Calculated properties

With PBEsol, we obtain for Ta3W5 (Im-3m, #229) a polycrystalline Poisson's ratio ν (Hill average) of 0.326, an aggregate compressional wave velocity VP of 4.779 km s⁻¹, a polycrystalline transverse sound velocity of 2.428 km s⁻¹ and a Debye temperature (elastic) of 319.8 K.

With r²SCAN, we obtain for Pt2InZn (Pmmm, #47) a mean atomic volume of 15.9 Å³ per atom.

With rVV10, we obtain for Ag3PO4 (P-3m1) (remark: without LO-TO splitting) a highest Γ-point phonon frequency of 920 cm^-1.

With LDA, we obtain for Ta2NbTiS8 (Pmm2, #25) (remark: doubtful: it includes the strain energy of another functional's geometry) a formation energy of -1.21 eV per atom.

With LDA, we obtain for chalcopyrite AgInSe2 (I-42d) (-4.5% uniaxial strain along [110]) a mean atomic volume of 26.3 Å³ per atom. In the lab, unstrained AgInSe2 (I-42d) shows a volume of 27.27 Å³/atom (diffraction).

Calculations on AgCuAl2S4 (I-42m, #121) with PET-OMAD-S (machine-learned potential) yield a bulk modulus of 80 GPa.

With r²SCAN, we obtain for HfNi2Si2 (I4/mmm, #139) (at 15 GPa) a lattice constant a of 3.626 angstrom, a cell parameter along the c axis of 9.476 angstrom, a density of 9.384 g/cm3, a mean nearest-neighbour distance of 2.321 angstrom, a shortest Hf–neighbor distance in the first coordination shell of 2.798 angstrom and a longest Hf bond length in the first coordination shell of 2.983 angstrom.

Calculations on ZnC4H4SeS3 (P1, #1) with PBE0-1/3 yield a calculated VBM–CBM gap of 4.27 eV.

Calculations on Cd3Se2Te (P3m1) (+1.5% biaxial strain in the (0001) plane) with bond-order (force field) yield a strain energy Es of 3.299 meV per atom and a ⟨σ∥⟩ (tension positive) of 1.129 GPa.

Calculations on Ti4InC2S (P-6m2, #187) with SevenNet-l3i5 (machine-learned potential) yield a Hill-averaged shear modulus GH of 74.94 GPa, an isotropic Young's modulus in the Voigt–Reuss–Hill (VRH) scheme of 192.2 GPa, a stiffness matrix element C11 of 262.4 GPa, a stiffness matrix element C12 of 97.65 GPa, a stiffness matrix element C13 of 88.98 GPa and a stiffness matrix element C33 of 250.2 GPa.

Calculations on CuPF6 (Fm-3m, #225) with PBEsol yield a softest optical mode frequency at q = 0 (negative if unstable) of -59.28 cm^-1 and a Δn (ne − no) of 0.000.

With EDIP (force field), we obtain for 4H-SiC (-1.5% biaxial strain in the (10-10) plane) a strain energy Es of 7.289 meV per atom and a ⟨σ∥⟩ (tension positive) of -7.628 GPa.